Computed values

Calculations on GeSi11 (space group P-4m2) (ε_biax = +2.4% in the (001) plane) with PET-OMat-S (machine-learned potential) yield an atomic volume of 21.3 Å^3/atom.

With DFT (PBEsol), we obtain for theta-Al2Cu (space group I4/mcm) an atomic volume of 14.5 Å^3/atom. When it is measured, the volume is 14.96 Å³/atom (diffraction).

Calculations on CdZnS2 (space group P3m1) with Stillinger-Weber (force field) yield an atomic volume of 22.1 Å^3/atom.

With DFT (PBE), we obtain for Mg3HgO4 (space group Cmmm) an atomic volume of 11.1 Å^3/atom.